Computed values

Compound; Symmetry; System; Theory; Remark; Result; measured
Fe2PtPd; Cmmm; at 8 GPa; PET-OMat-S (machine-learned potential); -; volume 12.6 Å3/atom; -
Ti₃C₂F; P4̄m2; -; DFT-PBEsol; doubtful: it includes the strain energy of another functional's geometry; formation enthalpy -0.88 eV/atom; -
MnFe2Pd3; P4/mmm; on the lattice of MnFe2Ni3; DFT-PBE; -; "mean nearest-neighbor separation 2.519 Å; ⟨dNN⟩ (Pd site, 12-fold coordination) 2.524 Å"; -
In₄GaP₃As₂; R3m; -2.4% equibiaxial strain in (0001); PBE+D3; -; volume 25.6 Å3/atom; -
CsRbMn2F8; P4/nmm; -; DFT-r2SCAN; -; theoretical Eg sampled on the k-grid (possibly larger than the full-zone gap, set to 0 when less than 0.1 eV) 0.14 eV; -
TiCo; Pm3̄m; -; DFT-r2SCAN; -; "DOS near EF (about ±0.2 eV) 0.619 states/eV per atom; average vF 4.091 10⁵ m/s; spin polarization near the Fermi level 65.98 %; max. atomic spin moment ms 1.378 μB"; -
W2Mo2Se3Te5; Pm; +1.5% biaxial strain in the (001) plane; r²SCAN+D3(BJ); -; volume 24.4 Å3/atom; -
AlCdInO₄; R3m; -; SevenNet-0 (machine-learned potential); -; "elastic stiffness constant C44 24.61 GPa; Poisson's ratio (Voigt–Reuss–Hill average) 0.390; polycrystalline P-wave velocity 5.701 km/s; transverse elastic wave velocity in the polycrystal 2.426 km/s; Debye characteristic temperature from elastic data 349.6 K"; -
RbScTi₂O₆; I4̄2m; P = 5 GPa; DFT-r2SCAN; -; "cell parameter a 5.324 Å; unit cell dimension c 7.820 Å; mass density 4.826 g/cm^3; mean nearest-neighbor separation 2.051 Å; shortest center-to-vertex distance in the O coordination polyhedron 1.955 Å; longest center-to-vertex distance in the O coordination polyhedron 2.143 Å"; -
GeSc₂Se₂Te₂; Imm2; -; PBE0; -; theoretical direct band gap 1.615 eV; -
rock-salt indium nitride; -; -; SCAN; -; incompressibility 197 GPa; bulk modulus 170 GPa (rocksalt)
W3MoSe8; Pmm2; -1% biaxial strain in the (010) plane; GFN1-xTB (tight binding); -; "strain energy 2.214 meV per atom; average in-plane normal stress (+ tensile, − compressive) -1.927 GPa"; -
K₂CoMnF₇; Imma; -; DFT-r2SCAN; -; net magnetic moment μ 0.09 Bohr magnetons per atom; -
Zr₃W₃Sb₂; R32; -; DFT (LDA); -; theoretical bandgap 0.00 eV; -
BaPbSn₂O₆; Amm2; -0.5% equibiaxial strain in (001); DFT-r2SCAN; -; average electron effective mass 0.26 m_0; -
TaNbW2S8; P-6m2; -; r²SCAN+rVV10; -; DOS near EF (about ±0.4 eV) 0.331 states/eV per atom; -
ordered Ge₀.₇₅Si₀.₂₅O₂; P2; -; PET-OMat-S (machine-learned potential); -; volume 9.1 Å3/atom; -
Hf2Ge; I4/mcm; +2% biaxial strain in the (001) plane; DFT-PBE; -; "cell parameter a 6.764 Å; unit cell dimension c 5.257 Å; mass density 11.86 g/cm^3; mean nearest-neighbor separation 2.794 Å; shortest center-to-vertex distance in the Hf coordination polyhedron 2.877 Å; longest center-to-vertex distance in the Hf coordination polyhedron 3.619 Å"; unstrained Hf2Ge (I4/mcm): a = 6.596, c = 5.291 Å (polycrystal, X-ray powder diffraction)
zinc-blende ZnS; F-43m; -; HSE06@PBE; -; theoretical direct band gap 3.141 eV; band gap 3.67 eV (sphalerite)
fluorite-type tin dioxide; Fm3̄m; -; AM05; doubtful: the gap is so narrow that the bands may be crossed or inverted; theoretical direct band gap 1.471 eV; SnO2 (rutile, P42/mnm): band gap 3.8 eV (powder, UV-vis-NIR diffuse reflectance)
α-quartz silica; P3₂21; +2% (0001) biaxial strain, out-of-plane dimension fixed; DFT-PBEsol; -; lowest zone-centre optic mode frequency (negative when imaginary) 107.3 cm^-1; -
CaMgAsBr; Pmm2; -; PET-OMat-S (machine-learned potential); without LO-TO splitting; highest Γ-point phonon frequency 330 cm^-1; -
RbBe3CoF9; P-6c2; -; DFT-r2SCAN; -; net magnetic moment μ 0.21 Bohr magnetons per atom; -
Al₂Cu; I4/mmm; P = 6 GPa; SevenNet-l3i5 (machine-learned potential); -; volume 13.7 Å3/atom; Al2Cu (I4/mcm) at ambient pressure: volume 14.96 Å³/atom (diffraction)